CsKInBi (space group R3m)
functional: r²SCAN
volume per atom: 44.1 Å³/atom

BaMg6Li2Au2 (space group Amm2)
functional: GGA-PBEsol
volume per atom: 23.0 Å³/atom

Al2Ge2O7 (space group C2/m), under 9 GPa pressure
functional: MACE-MPA-0+D3(BJ) (machine-learned potential)
volume per atom: 10.3 Å³/atom
experimental value: Al2Ge2O7 (C2/c) at ambient pressure: volume 11.39 Å³/atom (diffraction)

Ce2PdIn8 (space group P4/mmm), +3% axial strain in the [100] direction
functional: PET-OMat-S (machine-learned potential)
volume per atom: 25.6 Å³/atom

ferrocene (C10H10Fe) (space group P21/c)
functional: PET-OMAD-S+D3(BJ) (machine-learned potential)
volume per atom: 8.5 Å³/atom

HfMoSi3C5 (space group P3m1)
functional: r²SCAN
volume per atom: 11.9 Å³/atom

AuAgCl6 (space group P312)
functional: HSE
volume per atom: 24.9 Å³/atom

SrTiPb2O6 (space group P4mm)
functional: GGA-PBEsol
volume per atom: 14.0 Å³/atom

SnPb5O8 (space group P-1)
functional: r2SCAN+rVV10
volume per atom: 17.7 Å³/atom

Mg3Ni2PdGa3 (space group P-6), +2% axial strain in the [11-20] direction
functional: GGA-PBEsol
volume per atom: 15.0 Å³/atom

In3GaAl3N7 (space group R3m)
functional: PET-OMAD-S+D3(BJ) (machine-learned potential)
volume per atom: 12.5 Å³/atom

Hf2Cu2PbSiAs2 (space group P-4m2)
functional: r²SCAN
volume per atom: 17.3 Å³/atom

ordered AgAlS1.5Te0.5 (space group C2), +0.8% axial strain in the [001] direction
functional: HSE
volume per atom: 23.5 Å³/atom

Ta3Nb2CrC6 (space group P3m1), -4.5% axial strain in the [1-100] direction
functional: PET-OMat-S (machine-learned potential)
volume per atom: 10.7 Å³/atom

LiBi2NbO6 (space group P21/c)
functional: HSE
volume per atom: 12.8 Å³/atom

ordered Sn0.4Ge0.3Si0.3 (space group Imm2), -1.5% (001) biaxial strain
functional: PET-OMat-S (machine-learned potential)
volume per atom: 27.0 Å³/atom

RbKHgSb (space group P63mc)
functional: MS-B86bl
volume per atom: 41.3 Å³/atom

SrZn3Ga (space group I4mm)
functional: GGA-PBEsol
volume per atom: 19.6 Å³/atom

V4CrSi3 (space group I4/mcm)
functional: r²SCAN
volume per atom: 12.6 Å³/atom

Pt2PbGa2 (space group P63/mmc)
functional: BEEF-vdW
volume per atom: 20.8 Å³/atom

Ba2AuP (space group R3m)
functional: N12
volume per atom: 35.9 Å³/atom

NiCu6Zn (space group P4/mmm), +1.5% (001) biaxial strain
functional: GGA-PBEsol
volume per atom: 11.5 Å³/atom

GaBiO (space group R-3m)
functional: r2SCAN+rVV10
volume per atom: 18.1 Å³/atom

WGa (space group I41/amd)
functional: MACE-MPA-0 (machine-learned potential)
volume per atom: 15.2 Å³/atom

LiLaO2 (space group R-3m)
functional: WC
volume per atom: 14.2 Å³/atom

PbZn2SeTe2 (space group P3m1)
functional: r²SCAN
volume per atom: 31.3 Å³/atom

ordered Sn0.2Si0.8C (space group R3m)
functional: GFN1-xTB (tight binding)
volume per atom: 11.7 Å³/atom

V2Cr2C3 (space group C2/m)
functional: MACE-MPA-0 (machine-learned potential)
volume per atom: 9.5 Å³/atom

Y2MoO6 (space group Ccce)
functional: PET-OMat-S (machine-learned potential)
volume per atom: 13.2 Å³/atom
experimental value: Y2MoO6 (C2/c): volume 12.70 Å³/atom (diffraction)

ordered Hf0.5Ti0.5Te2 (space group P2/m)
functional: rVV10
volume per atom: 29.7 Å³/atom

Nb9Fe2Co2Si (space group I4/mcm)
functional: GGA-PBE
volume per atom: 15.7 Å³/atom

CMn2 (space group P-3m1)
functional: r2SCAN+rVV10
volume per atom: 10.3 Å³/atom